r2SCAN+U predicts that TiVSiO6 in P42nm has a ΔHf of -2.88 eV/atom.

DFT (r2SCAN) predicts that tetragonal Al₃NiSr in I4mm, tetragonal has a net magnetic moment μ of 0.00 μ_B/atom.

DFT (r2SCAN) predicts that rhombohedral W₆VO₁₂ in R3, rhombohedral (temperature: 300, grain: 50) (remark: without scattering by spins) has a r2SCAN Boltzmann-transport lattice thermal conductivity κl along the best-conducting direction at room temperature of 20.32 W m⁻¹ K⁻¹, an average lattice thermal conductivity κL at room temperature without isotope scattering (Boltzmann transport equation, r2SCAN) of 14.25 W m⁻¹ K⁻¹, a κL along a at room temperature (BTE, r2SCAN) of 11.14 W m⁻¹ K⁻¹, a r2SCAN lattice thermal conductivity κL in the b direction at room temperature from the phonon Boltzmann equation of 11.14 W m⁻¹ K⁻¹ and a κL along c at room temperature (r2SCAN-BTE) of 20.32 W m⁻¹ K⁻¹.

r2SCAN+rVV10 gives tetragonal HgGeSb₂ in I4̄2d, tetragonal a V/N of 31.0 Å3/atom.

DFT (r2SCAN) predicts that a (0001)-oriented rhombohedral Al₃Ca surface in R3̄m, rhombohedral has a surface energy σ of 0.91 J/m^2.

r2SCAN+rVV10 gives tetragonal RuLa₃N₅ in P4/ncc, tetragonal a lowest optical phonon frequency at Γ of 54 cm^-1 and a highest Γ-point phonon frequency without LO–TO splitting of 826 cm^-1.

DFT (r2SCAN) gives cubic Mn₃NiN₄ in Pm3̄m, cubic a V/N of 8.9 Å3/atom.

r2SCAN+rVV10 gives hexagonal AuCs in P6₃/mmc, hexagonal a V/N of 38.7 Å3/atom. Measurements on AuCs (Pm-3m) find a volume of 38.60 Å³/atom (293 K, diffraction).

r2SCAN+rVV10 predicts that Ru2VIn in Fm-3m (temperature: 300) (remark: without scattering by electrons) has a r2SCAN Boltzmann-transport lattice thermal conductivity κl along the best-conducting direction at room temperature of 12.20 W m⁻¹ K⁻¹, an average lattice thermal conductivity κL at room temperature without isotope scattering (Boltzmann transport equation, r2SCAN) of 12.64 W m⁻¹ K⁻¹, a κL along a at room temperature (BTE, r2SCAN) of 12.20 W m⁻¹ K⁻¹, a r2SCAN lattice thermal conductivity κL in the b direction at room temperature from the phonon Boltzmann equation of 12.20 W m⁻¹ K⁻¹ and a κL along c at room temperature (r2SCAN-BTE) of 12.20 W m⁻¹ K⁻¹.

DFT (r2SCAN) predicts that MnCu3 in P63/mmc has a V/N of 12.3 Å3/atom.

DFT (r2SCAN) predicts that a (110)-oriented orthorhombic FeMnGdO₅ surface in Pbam, orthorhombic has a surface energy σ of 1.45 J/m^2.

DFT-PBEsol predicts that trigonal Ca₂Na₂N in P3̄m1, trigonal has an electrical resistivity at 300 K of 7.7 μΩ-cm.